Simulation summary

compound, symmetry, case, expt., theory, result
Zr3PtS8, R-3m, "biaxial ε∥ = -2%, (11-20) plane", -, DFT (PBE), lattice parameter a 7.320 Å; cell length c 16.88 Å; ρ_calc 4.542 g/cm³; ⟨dNN⟩ 2.491 Å; minimum first-shell distance around Zr 2.549 Å; maximum first-shell bond length around zirconium 2.583 Å
Ba2YCu3O8, P4/mmm, -3% biaxial strain in the (001) plane, -, r2SCAN meta-GGA, lattice parameter a 3.764 Å; cell length c 11.70 Å; ρ_calc 6.834 g/cm³; ⟨dNN⟩ 2.059 Å; minimum first-shell distance around O 1.882 Å; maximum first-shell bond length around oxygen 2.058 Å
Ti2PtNiSi2, Pmn2_1, -, -, DFT (PBEsol), lattice parameter a 3.700 Å; cell parameter along the b axis 6.195 Å; cell length c 7.174 Å; ρ_calc 8.193 g/cm³; ⟨dNN⟩ 2.422 Å; minimum first-shell distance around Ni 2.339 Å
Sc2InAlN4, P2/m, -1.5% biaxial strain in the (001) plane, -, DFT-LDA, lattice parameter a 5.228 Å; cell parameter along the b axis 3.087 Å; cell length c 5.454 Å; ρ_calc 5.749 g/cm³; ⟨dNN⟩ 2.144 Å; minimum first-shell distance around Al 2.095 Å
NaLiNb2O6, R3, -, -, DFT (PBEsol), lattice parameter a 5.273 Å; cell length c 14.82 Å; ρ_calc 4.352 g/cm³; ⟨dNN⟩ 1.962 Å
K3TaO8, I-42m, -0.75% biaxial strain in the (001) plane, "unstrained K3TaO8 (K3CrO8 type, I-42m): a = 6.79, c = 7.9 Å", r2SCAN meta-GGA, lattice parameter a 6.754 Å; cell length c 7.810 Å; ρ_calc 3.973 g/cm³; ⟨dNN⟩ 1.832 Å; minimum first-shell distance around K 2.649 Å; maximum first-shell bond length around potassium 2.772 Å
gadolinium oxide bromide (GdOBr), P4/nmm, "biaxial ε∥ = -3%, (001) plane", "unstrained GdOBr (P4/nmm): a = 3.895, c = 8.116 Å", PBE+D3(BJ), lattice parameter a 3.775 Å; cell length c 8.376 Å; ρ_calc 7.042 g/cm³; ⟨dNN⟩ 2.540 Å; minimum first-shell distance around Br 3.132 Å; maximum first-shell bond length around bromine 4.311 Å
δ3-molybdenum mononitride, -, uniaxially strained by +2% along [0001], "unstrained MoN (hexagonal): density 9.18 g/cm³ (theoretical (full) density); unstrained MoN (hexagonal, P63mc): a = 5.725, c = 5.608 Å (superstructure cell with doubled axes)", DFT (PBE), lattice parameter a 5.712 Å; cell length c 5.786 Å; ρ_calc 8.935 g/cm³; ⟨dNN⟩ 2.158 Å; minimum first-shell distance around Mo 2.139 Å; maximum first-shell bond length around molybdenum 2.250 Å
PtPdCo2Ge4, Pm, -, -, DFT (PBE), lattice parameter a 5.471 Å; cell parameter along the b axis 3.565 Å; cell length c 6.165 Å; ρ_calc 9.804 g/cm³; ⟨dNN⟩ 2.421 Å; conventional unit cell angle β 90.05 °
2H-AuAlO2, P63/mmc, -, -, DFT (PBEsol), lattice parameter a 2.906 Å; ρ_calc 9.465 g/cm³; ⟨dNN⟩ 1.976 Å; minimum first-shell distance around Al 1.928 Å; maximum first-shell bond length around aluminum 1.928 Å
RbSbCrO4, R-3, -, -, PBE+U, lattice parameter a 5.410 Å; cell length c 29.41 Å
YScTaNbO8, P2, -, -, r2SCAN meta-GGA, lattice parameter a 4.985 Å; cell parameter along the b axis 5.658 Å; cell length c 5.183 Å; ρ_calc 6.094 g/cm³; ⟨dNN⟩ 1.960 Å; conventional unit cell angle β 93.28 °
PdSeS, P2_1/c, -, -, rev-vdW-DF2, lattice parameter a 5.757 Å; cell parameter along the b axis 7.393 Å; cell length c 5.686 Å; ρ_calc 5.968 g/cm³; ⟨dNN⟩ 2.301 Å; conventional unit cell angle β 90.44 °
Al7P3As4, C2, "biaxial ε∥ = -2%, (001) plane", -, DFT (PBE), lattice parameter a 12.34 Å; cell parameter along the b axis 5.521 Å; cell length c 9.052 Å; ρ_calc 3.166 g/cm³; ⟨dNN⟩ 2.391 Å; minimum first-shell distance around As 2.444 Å
chalcopyrite ZnSiAs2, I-42d, -, "a = 5.61, c = 10.88 Å, density 4.7 g/cm³ (chalcopyrite)", DFT (PBEsol), lattice parameter a 5.594 Å; cell length c 10.93 Å; ρ_calc 4.725 g/cm³; ⟨dNN⟩ 2.387 Å
AlB4N3As2, Cm, at 3 GPa, -, r2SCAN+D3(BJ), lattice parameter a 7.951 Å; cell parameter along the b axis 6.501 Å; cell length c 5.000 Å; ρ_calc 3.542 g/cm³; ⟨dNN⟩ 1.583 Å; minimum first-shell distance around B 1.410 Å
HfTaPd2Si4, Pm, "biaxial ε∥ = -1%, (100) plane", -, r2SCAN meta-GGA, lattice parameter a 4.909 Å; cell parameter along the b axis 3.565 Å; cell length c 7.170 Å; ρ_calc 9.063 g/cm³; ⟨dNN⟩ 2.514 Å; minimum first-shell distance around Pd 2.500 Å
NbWO4, I-4m2, +2.4% biaxial strain in the (001) plane, -, r2SCAN meta-GGA, lattice parameter a 4.082 Å; cell length c 8.469 Å; ρ_calc 8.020 g/cm³; ⟨dNN⟩ 2.041 Å; minimum first-shell distance around Nb 2.041 Å; maximum first-shell bond length around niobium 2.130 Å
BaNi2B2O6, I4/mcm, -, -, PBE+U, lattice parameter a 9.235 Å; cell length c 7.283 Å
SnGeSi, Cm, "biaxial ε∥ = -1.6%, (001) plane", -, DFT (PBE), lattice parameter a 13.70 Å; cell parameter along the b axis 4.139 Å; cell length c 6.007 Å; ρ_calc 4.718 g/cm³; ⟨dNN⟩ 2.462 Å; minimum first-shell distance around Si 2.342 Å
In3AlGa2P6, P31m, +1% biaxial strain in the (0001) plane, -, DFT (PBEsol), lattice parameter a 6.982 Å; cell length c 6.559 Å; ρ_calc 4.178 g/cm³; ⟨dNN⟩ 2.416 Å; minimum first-shell distance around Ga 2.362 Å; maximum first-shell bond length around gallium 2.433 Å
ordered Si1.5Sn0.5C, I-4m2, at 5 GPa, -, DFT (PBE), lattice parameter a 3.018 Å; cell length c 19.55 Å; ρ_calc 4.235 g/cm³; ⟨dNN⟩ 2.060 Å; minimum first-shell distance around Si 1.865 Å; maximum first-shell bond length around silicon 1.873 Å
WTa3O8, Cmmm, "biaxial ε∥ = +2%, (001) plane", -, DFT (PBE), lattice parameter a 7.190 Å; cell parameter along the b axis 7.226 Å; cell length c 5.608 Å; ρ_calc 9.742 g/cm³; ⟨dNN⟩ 2.047 Å; minimum first-shell distance around Ta 2.055 Å
alpha-quartz SiO2, P3221, +3% biaxial strain in the (0001) plane, "unstrained SiO2 (quartz (low, below 573 C), P3121): a = 4.913, c = 5.404 Å; unstrained SiO2 (β-quartz (low-temperature, trigonal), P3121): density 2.65 g/cm³ (298 K)", DFT (PBE), lattice parameter a 5.180 Å; cell length c 5.482 Å; ρ_calc 2.349 g/cm³; ⟨dNN⟩ 1.627 Å; minimum first-shell distance around O 1.627 Å; maximum first-shell bond length around oxygen 1.628 Å
λ-neodymium borate, -, at 3 GPa, "NdBO3 (Pnma): a = 5.735, b = 5.056, c = 8.092 Å (diffraction, on the paper's own axes)", DFT (PBEsol), lattice parameter a 5.562 Å; cell parameter along the b axis 4.997 Å; cell length c 7.985 Å; ρ_calc 6.076 g/cm³; ⟨dNN⟩ 1.566 Å; mean distance between the neodymium site and the 9 closest atoms 2.498 Å
Si4Ge3Sn, Pm, -, -, DFT (PBEsol), lattice parameter a 6.568 Å; cell parameter along the b axis 3.980 Å; cell length c 6.890 Å; ρ_calc 4.139 g/cm³; ⟨dNN⟩ 2.398 Å; conventional unit cell angle β 90.08 °
ordered Sn0.5Ge0.5O, P4/nmm, uniaxially strained by +2% along [110], -, rev-vdW-DF2, lattice parameter a 3.768 Å; cell length c 9.170 Å; ρ_calc 5.699 g/cm³; ⟨dNN⟩ 2.175 Å; minimum first-shell distance around Sn 2.228 Å; maximum first-shell bond length around tin 2.228 Å
HfCo3B2, P6/mmm, -, "a = 4.84, c = 3.036 Å (diffraction)", DFT (PBE), lattice parameter a 4.808 Å; cell length c 3.061 Å; ρ_calc 10.21 g/cm³; ⟨dNN⟩ 2.184 Å
ordered Hf0.2Ti0.8N, R-3m, "biaxial ε∥ = -1%, (0001) plane", -, DFT (PBEsol), lattice parameter a 2.995 Å; cell length c 37.14 Å; ρ_calc 7.598 g/cm³; ⟨dNN⟩ 2.118 Å; minimum first-shell distance around Ti 2.105 Å; maximum first-shell bond length around titanium 2.119 Å
Ba2Zn3O5, Immm, at 4 GPa, -, DFT (PBE), lattice parameter a 3.608 Å; cell parameter along the b axis 4.272 Å; cell length c 18.50 Å; ρ_calc 6.416 g/cm³; ⟨dNN⟩ 2.156 Å
Ge3Si3N8, Pm, -0.5% uniaxial strain along [001], -, DFT (PBEsol), lattice parameter a 7.859 Å; cell parameter along the b axis 3.008 Å; cell length c 7.819 Å; ρ_calc 4.270 g/cm³; ⟨dNN⟩ 1.768 Å; minimum first-shell distance around Ge 1.818 Å
LuNiFeO4, R3m, "biaxial ε∥ = +2.4%, (0001) plane", -, DFT (PBE), lattice parameter a 3.501 Å; cell length c 23.89 Å; ρ_calc 6.947 g/cm³; ⟨dNN⟩ 1.968 Å; minimum first-shell distance around Ni 1.963 Å; maximum first-shell bond length around nickel 2.139 Å